Calculated properties

When GaSbO4 (Pnc2, No. 30) is calculated with HSE06, the theoretical direct band gap is 3.147 eV. We ran DD-RSH-CAM on chalcopyrite AgAlSe2 (I-42d) and found that its theoretical direct band gap is 2.676 eV. When AgAlSe2 (I-42d) is measured, the band gap is 2.55 eV. When SiAsH6F (R3m, No. 160) is calculated with vdW-DF-cx, the theoretical direct band gap is 5.019 eV. We ran B3PW91 on Li2BaSiO4 (I-42m, No. 121) and found that its theoretical direct band gap is 6.820 eV and its median energy of optical transitions is 13.04 eV. When LiBiO3 (R3c, No. 161) (using the LiNbO3 cell parameters) is calculated with LDA, the theoretical direct band gap is 1.191 eV. When unstrained LiBiO3 (Pccn) is measured, the optical gap is 1.7 eV (diffuse reflectance). We ran M06-SX on CuGaSe2 (P42/m, No. 84) and found that its theoretical direct band gap is 3.909 eV and its median energy of optical transitions is 7.463 eV. Experiment gives CuGaSe2 (chalcopyrite, I-42d) a band gap of 1.68 eV (300 K). When C24H18N6 (P-1, No. 2) (1 GPa) is calculated with r2SCAN, the theoretical direct band gap is 0.238 eV. We ran evGW0@r²SCAN on SrGa2As2 (P63/mmc, No. 194) and found that its theoretical direct band gap is 0.496 eV. We ran HSE06 on GeZnSi2O6 (P3m1, No. 156) and found that its theoretical direct band gap is 2.335 eV. When Mg4Sn3S7 (Imm2, No. 44) is calculated with HSE06, the theoretical direct band gap is 1.075 eV and the harmonic mean of the directional hole effective masses is 0.320 mₑ. When PbZrO3 (R-3, No. 148) is calculated with PBE0-1/3, the theoretical direct band gap is 6.053 eV. We ran HSE06 on In5AlP5Sb (P3m1, No. 156) (uniaxial strain ε = +1% along [1-100]) and found that its theoretical direct band gap is 0.325 eV. When Be2CdZn2Se5 (I-4m2, No. 119) is calculated with r2SCAN, the theoretical direct band gap is 2.075 eV. We ran evGW0@r²SCAN on Rb2CdGeSe4 (I-4, No. 82) (under +3% shear between [100] and [001]) and found that its theoretical direct band gap is 3.151 eV. We ran SCAN on Y4Te3S4 (C2/m, No. 12) and found that its theoretical direct band gap is 1.752 eV. When SiO2 (Cc, No. 9) (-0.75% (001) biaxial strain) is calculated with r²SCAN0, the theoretical direct band gap is 8.540 eV. Experiment gives unstrained SiO2 (P42/mnm) an optical gap of 8.75 eV (single crystal, 290 K, optical absorption threshold). When SrO2 (Pa-3, No. 205) is calculated with PBEsol, the theoretical direct band gap is 3.039 eV. When Rb2CaSe2O8 (R-3m, No. 166) (-0.75% (0001) biaxial strain) is calculated with PBEsol+D3(BJ), the theoretical direct band gap is 4.020 eV. When C8H6Br4 (P-1, No. 2) (4 GPa) is calculated with DD-RSH-CAM+SOC, the theoretical direct band gap is 5.202 eV. We ran HSE06 on SrNb2O6 (P-31m, No. 162) (-2.4% biaxial strain in (0001), no Poisson relaxation) and found that its theoretical direct band gap is 5.491 eV and its mean biaxial stress (tension positive) is -9.967 GPa. When unstrained SrNb2O6 (P21/c) is measured, the band gap is 4.18 eV (powder, UV-vis diffuse reflectance absorption edge). We ran r²SCAN+rVV10 on Pb5S2I6 (C2/m, No. 12) and found that its theoretical direct band gap is 2.083 eV. When it is measured, the optical gap is 2.0 eV (approximate value, reflection spectra). When LiScO2 (R-3m, No. 166) is calculated with mTASK, the theoretical direct band gap is 6.611 eV. When Pb2Cd2S3Se (R3m, No. 160) (using the Pb2Zn2S3Se cell parameters) is calculated with GW (G0W0@r²SCAN), the theoretical direct band gap is 1.476 eV. When LiTaPtZn (F-43m, No. 216) is calculated with HSE06, the theoretical direct band gap is 1.834 eV, the modulus of rigidity (Hill average) is 86.75 GPa, the modulus of elasticity (Hill average) is 222.9 GPa, the C11 is 231.1 GPa, the C12 is 143.7 GPa and the C44 is 136.9 GPa. When MgZnHg4S2Se4 (Cm, No. 8) (using the ZnCdHg4S2Se4 cell parameters) is calculated with r2SCAN, the theoretical direct band gap is 0.423 eV. We ran WC on Sr2GaNbO6 (I4/m, No. 87) and found that its theoretical direct band gap is 3.499 eV. Experiment gives it a band gap of 3.8 eV (powder, diffuse reflectance). We ran HSE06+D3 on In4Se5S3 (Cm, No. 8) (ordered Cm structure with 40% unlike-atom pairs) and found that its theoretical direct band gap is 1.056 eV and its total energy minus that of the Cm configuration in which 44% of pairs are unlike is -6.929 meV/atom. We ran PBEsol on ScSbGa2O6 (R3, No. 146) (using the ScSbIn2O6 cell parameters) and found that its theoretical direct band gap is 2.034 eV. When K2Li4SbAs (Pmm2, No. 25) is calculated with DD-r²SCANH, the theoretical direct band gap is 1.804 eV and the median energy of optical transitions is 4.702 eV. When C8H18N2Te4 (C2/m, No. 12) (1 GPa) is calculated with DD-RSH-CAM, the theoretical direct band gap is 1.741 eV. We ran HSE06 on Na6Si2O7 (P2/c, No. 13) (+2% (001) biaxial strain) and found that its theoretical direct band gap is 5.109 eV. When AgGaSe2 (P42/m, No. 84) is calculated with HSE06, the theoretical direct band gap is 3.653 eV and the median energy of optical transitions is 6.754 eV. Experiment gives AgGaSe2 (I-42d) a band gap of 1.83 eV.